Calculated properties

Q: What does r2SCAN give for Gd3Sb5O12 (I-43m, #217)?
A: The volume is 16.1 Å³/atom.
When it is measured, the volume is 16.80 Å³/atom (diffraction).